Simulation summary

At the r2SCAN level, Al8Os7Sc6Si8 [Fm-3m] shows a computed band gap of 0.00 eV. According to an optimally tuned hybrid with spin-orbit coupling, LiLu2TaO6 [Pmn21] has a computed band gap of 6.75 eV. According to r2SCAN, Hf2VMoSb2 [P-4m2] has a computed band gap of 0.00 eV. According to HSE06, kotoite (magnesium orthoborate) has a computed band gap of 7.27 eV. At the HSE06 level, LiCdGaTe3 [C2221] shows a computed band gap of 2.11 eV. According to r2SCAN, ordered Cd0.5Zn0.5Te [I-42d] has a computed band gap of 1.42 eV. At the r2SCAN+rVV10 level, Ir2OS3 [Pbca] shows a computed band gap of 1.26 eV. According to r2SCAN+rVV10, CTeO5 [P-1] has a computed band gap of 1.04 eV. At the r2SCAN+rVV10 level, NiTeSe5 [P1] shows a computed band gap of 0.00 eV. When SnSe (orthorhombic distorted rocksalt) is measured, the band gap is 0.9 eV. According to HSE06, rock-salt tin selenide (remark: without spin-orbit coupling) has a computed band gap of 0.00 eV. At the r2SCAN level, Zn3Ba3N4 [Pnna] shows a computed band gap of 1.34 eV. According to HSE06, InYSe2 [R-3m] has a computed band gap of 1.17 eV. At the HSEsol level, Ca4As6O19 [I23] shows a computed band gap of 4.55 eV. At the r2SCAN level, MoReOs8 [Amm2] shows a computed band gap of 0.00 eV. When Nb2N (hexagonal, P63/mmc) is measured, the band gap is 0 eV (a metal, no gap). According to r2SCAN, Nb2N (diniobium nitride) [Pnnm] has a computed band gap of 0.00 eV. At the r2SCAN+rVV10 level, AlGa2SbTe6 [P1] shows a computed band gap of 1.02 eV. At the HSE06 level, Hg3CaAs6O18Br2 [P-1] shows a computed band gap of 2.18 eV. At the r2SCAN level, PtRh5Co4 [C2221] shows a computed band gap of 0.00 eV. Measurements on PbCrO4 (P21/c) find a band gap of 2.3 eV. At the HSE06 level, PbCrO4 [P21/c] shows a computed band gap of 2.75 eV. According to r2SCAN, BaCO3 (barium carbonate) [P-6c2] has a computed band gap of 4.00 eV. Experiment gives CuI (F-43m) a band gap of 2.95 eV. At the r2SCAN level, zinc-blende copper(I) iodide shows a computed band gap of 1.67 eV. According to HSE06, TaAlSrBaO6 [F-43m] has a computed band gap of 5.25 eV. At the r2SCAN level, MoCu4O5 [P21] shows a computed band gap of 0.45 eV. According to HSE06, Ta2ZrO6 [Pbcn] has a computed band gap of 1.13 eV.